Calculated properties

Q: What does r²SCAN+rVV10 give for HfIrCoIn [Imm2]?
A: The calculated band gap is 0.00 eV.

Q: What does PBEsol give for CeAu₄Zn₂ [I4/mmm]?
A: The calculated band gap is 0.00 eV.

Q: What does HISS give for the (010) surface of NbVSb4 [Cm] (5.4 Å film)?
A: The calculated band gap is 0.00 eV.

Task: estimate the r²SCAN result for Pb₄Cd₃TeS₂Se₄ [Cm].
Answer: formation energy -0.62 eV/atom

Q: What does r²SCAN give for Ag₂In₂SeTe₃ [C2]?
A: The formation energy is -0.41 eV/atom.

Task: estimate the r²SCAN result for Pd substituting for Ge in D019 Fe3Ge [P63/mmc] (1 in 6).
Answer: lattice constant a 5.196 Å, lattice constant c 4.236 Å, mean distance from the doped site to its 12 nearest neighbours 2.639 Å and change in volume per atom 1.171 %

Task: estimate the PBEsol result for the (001) surface of Ca2CdO3 [Immm] (20.0 Å film).
Answer: ionization potential 3.48 eV

Task: estimate the HSE06 result for AlIn₃O₆ [Imm2].
Answer: density 6.109 g/cm³, mean distance to the nearest neighbour 1.997 Å, lattice constant a 3.164 Å, lattice constant b 24.24 Å, lattice constant c 6.627 Å and mean distance from Al to its 5 nearest neighbours 1.949 Å

Q: What does HSE12 give for the point defect Ni_{Zn} in Mg₂LaZn₃ [P6/mmm] (1 in 18)?
A: The density of states within about 0.4 eV of the Fermi level is 0.360 states/eV per atom.

Q: What does PBEsol give for the point defect In_{Pd} in PtPd₃Ga₄ [R3] (1 in 12) (remark: doubtful)?
A: The substitution energy is 1.83 eV.

Task: estimate the LDA result for Zr₃Ti₃CoSeS [P-6].
Answer: formation energy -0.94 eV/atom

Task: estimate the PET-MAD-S 1.6 (machine-learned potential) result for a (110) slab of Pd₅Ge [C2/m] (8.9 Å film).
Answer: surface energy 1.42 J/m2

Task: estimate the r²SCAN result for a neutral Rh-on-Ga antisite (8-fold site) in CrRh4Ga3 [R-3m] (32-atom cell).
Answer: mean outward shift of the defect site's first shell of neighbours 0.068 Å and largest shift of a host atom 0.094 Å

Task: estimate the WC result for ScAgZn₂ [Fm-3m].
Answer: density of states within about 0.4 eV of the Fermi level 0.385 states/eV per atom

Task: estimate the r²SCAN result for TaNb2B4 [Immm].
Answer: density of states within about 0.4 eV of the Fermi level 0.280 states/eV per atom

Task: estimate the rVV10 result for P substituting for Te (site 1 of 6) in TiMo3Se2Te6 [P3m1] (1 in 18).
Answer: density of states within about 0.4 eV of the Fermi level 0.409 states/eV per atom

Q: What does r²SCAN give for W₂Nb₂V₃CrC₆ [Pm]?
A: The volume is 10.6 Å³/atom.

Task: estimate the r²SCAN result for the point defect Ti_{Si} in Cr3Si-type trimolybdenum silicide (1 in 8).
Answer: substitution energy 1.20 eV

Q: What does PBEsol give for the (010) surface of RbKPt2O4 [Amm2] (11.8 Å film)?
A: The surface energy is 0.17 J/m2.

In the lab, LuCoO3 (Pnma) shows a = 5.416, b = 7.294, c = 5.067 Å (diffraction, on the paper's own axes).
Q: What does r²SCAN give for lutetium cobalt oxide perovskite?
A: The lattice constant a is 5.423 Å, the lattice constant b is 7.284 Å, the lattice constant c is 5.052 Å, the density is 9.382 g/cm³, the mean distance to the nearest neighbour is 1.976 Å and the shortest distance between two atoms is 1.910 Å.

Task: estimate the r²SCAN result for a neutral Y vacancy in YInSe2 [R-3m] (28-atom cell).
Answer: mean outward shift of the defect site's first shell of neighbours 0.217 Å and largest shift of a host atom 0.271 Å

Q: What does PBEsol give for a (100) slab of La₂Ir₂Ni [Immm] (8.5 Å film)?
A: The surface energy is 1.42 J/m2.

Q: What does r²SCAN give for CaLaGaSi [Amm2]?
A: The density of states within about 0.4 eV of the Fermi level is 0.452 states/eV per atom.

Q: What does r²SCAN give for the neutral point defect Hᵢ in CaCu₁₁Si [P-1] (26-atom cell)?
A: The largest shift of a host atom is 0.038 Å.

Q: What does HSE06 give for P substituting for Te in CsAlTe2 [C2/c] (1 in 24)?
A: The substitution energy is 1.77 eV.

Task: estimate the r²SCAN result for the neutral point defect Vac_{Co} in Mn₃Co₈Si₅ [Pm-3m] (32-atom cell).
Answer: mean outward shift of the defect site's first shell of neighbours -0.033 Å and largest shift of a host atom 0.144 Å

Q: What does optB88-vdW give for As substituting for Se in Mg3CdSe4 [P-43m] (1 in 16) (remark: doubtful: it includes the strain energy of another functional's geometry)?
A: The substitution energy is 2.80 eV.

Task: estimate the HSEsol+SOC result for a (11-20) surface slab of RaO (radium oxide) (about 12 Å thick).
Answer: calculated smallest direct gap 1.906 eV

Q: What does HSE06 give for the neutral point defect Se_{Ca} in CaLa₃Se₄ [Pm-3m] (32-atom cell)?
A: The density of states within about 0.4 eV of the Fermi level is 0.266 states/eV per atom.

Task: estimate the PBEsol result for BeSnPSb [Cc].
Answer: calculated band gap 0.00 eV

Q: What does MS-PBEl give for the neutral point defect Vac_{Hf} (next to 2 Al and 8 Ge) in Hf₄AlGe₇ [C2] (48-atom cell, from the pure elements) (remark: doubtful: it includes the strain energy of another functional's geometry)?
A: The formation energy is 2.75 eV.

Task: estimate the PBEsol result for the (100) surface of BaPdAlSi2 [I-4m2] (8.6 Å film).
Answer: work function 3.60 eV